According to r2SCAN meta-GGA, V2CGe in R3m has a bulk resistivity at room temperature of 27.1 micro-ohm cm. In the lab, V2CGe (P63/mmc) shows a resistivity of 36 μΩ cm (300 K). According to HISS, AgCuAl<sub>2</sub>Te<sub>4</sub> in I-42m (remark: without LO-TO splitting) has a highest-frequency Γ mode without LO–TO splitting of 355 cm^-1. According to HSE06 hybrid DFT, MgHgZn2Se4 in P-4m2 has a lowest zone-centre optic mode frequency (negative when imaginary) of 32.33 cm^-1. At the DFT (PBEsol) level, Cu3AlNi2 in P3m1 shows a lowest zone-centre optic mode frequency (negative when imaginary) of 70.02 cm^-1. At the r²SCANh level, Sr<sub>2</sub>MnZnO<sub>2</sub>S<sub>2</sub> in Cm shows a volume of 19.5 A^3/atom. According to HLE17, 3R-WS2 in R3m (-2.4% uniaxial strain along [1-100]) has a theoretical energy gap of 1.46 eV. In experiments on unstrained WS2 (3R, R3m), the optical gap is 2.07 eV. According to vdW-DF-cx, AlZn<sub>3</sub> in R-3m has a formation energy of 0.03 eV per atom. At the SevenNet-l3i5 (machine-learned potential) level, BaLaZn<sub>2</sub>Si<sub>2</sub> in P-3m1 (-1% biaxial strain in the (0001) plane) shows a lowest zone-centre optic mode frequency (negative when imaginary) of 56.52 cm^-1. At the RS-DDH level, SiP in C2/m shows a theoretical energy gap of 1.63 eV. In the lab, SiP (Cmc21) shows a band gap of 1.71 eV. At the HSE06 hybrid DFT level, In3AlN3Sb in P3m1 (on the lattice of In3AlN3As) shows a lowest zone-centre optic mode frequency (negative when imaginary) of 33.55 cm^-1. At the DFT-LDA level, SrAl<sub>2</sub> in Imma shows a theoretical energy gap of 0.00 eV. According to r2SCAN meta-GGA, Pb<sub>3</sub>Zn<sub>2</sub>S<sub>5</sub> in R-3m has a formation energy of -0.62 eV per atom.